Q: What does HSE06@PBE give for the neutral S vacancy (site 3 of 3) in trigonal ZrSnS₃Se (No. 156) (24-atom host supercell)?
A: The calculated maximum gap around the Fermi energy is 1.286 eV and the calculated energy separation between the highest filled and lowest empty states is 1.286 eV.

Q: What does MACE-MPA-0 (machine-learned potential) give for chalcopyrite ZnSnAs2 (I-42d)?
A: The average volume per atom is 26.2 Å³/atom.
Measurements on it find a volume of 25.04 Å³/atom (diffraction).

Task: estimate the r²SCAN result for Ta-site Mo (6-fold site) in trigonal Ti₃Ta₃Al₂C₄ (No. 164) (on 1 of 12 sublattice sites).
Answer: DOS within ~0.4 eV of E_F 0.294 states/eV per atom

Q: What does SevenNet-l3i5 (machine-learned potential) give for monoclinic MoFeAl₆(010) (No. 12) (7.3 Å thick)?
A: The surface energy is 1.50 J m⁻².

Q: What does PET-MAD-S 1.6 (machine-learned potential) give for gamma-TiCu (P4/nmm)?
A: The heat of formation is -0.15 eV per atom.
When it is measured, the formation enthalpy is -19.2 kJ/mol, or -0.0995 eV/atom (powder, high-temperature calorimetry).

Task: estimate the PBE result for Si-site Al (site 1 of 4) in monoclinic GeSi₂N₄ (No. 6) (on 1 of 8 sublattice sites) (remark: doubtful: the moment doesn't fit the electron count, so bands are partly filled on this k-mesh).
Answer: net magnetic moment of the simulation cell (spin only) 0.727 Bohr magnetons and maximum site-projected spin moment 0.146 Bohr magnetons

Q: What does MACE-MPA-0 (machine-learned potential) give for the (100) surface of FePdAs2Se2 (P21) (5.8 Å film)?
A: The surface energy is 0.62 J m⁻².

Q: What does LDA give for tetragonal CaFe₂PAs(100) (No. 107) (5.9 Å thick) (remark: doubtful)?
A: The electron work function is 4.20 eV.